formula	space group	system	theory	remark	result	experimental value
ordered Ga₀.₅Al₁.₅NP	No. 6	germanium atom occupying a phosphorus lattice site (next to 2 Al and 2 Ga), 1-in-8 replacement	PBE	doubtful	total magnetization of the cell 0.331 Bohr magnetons; highest spin moment of any atom 0.065 Bohr magnetons	-
HfZr2N3	P-3m1	-	rSCAN	-	density of states N(E) averaged over approximately EF ± 0.4 eV 0.252 states/eV per atom	-
ordered GaP₀.₂As₀.₈	No. 160	-	PBE	-	formation energy -0.4 eV/atom	-
GaAl	Aem2	In substituting for Ga, 1 in 16	MACE-MPA-0 (machine-learned potential)	-	ΔE_sub 0.3 eV	-
Heusler TiRu2Al	Fm-3m	neutral Al-on-Ru antisite, 32-atom cell, from the pure elements	LDA	-	defect formation energy -0.1 eV	-
ilmenite cadmium metastannate	-	-	PBEsol	-	calculated minimum direct band gap 1.153 eV	band gap 3.07 eV (ilmenite)
magnesium metasilicate (MgSiO₃)	No. 12	gallium atom occupying a magnesium lattice site, 1-in-6 replacement	PBE+D3	doubtful: it includes the strain energy of another functional's geometry	ΔE_sub 3.8 eV	-
α-GeSe	Pnma	sheet, 1 layer	HSE06	-	CBM depth below vacuum 3.2 eV	GeSe (Pnma): electron affinity 4.27 eV (ionisation energy less the band gap)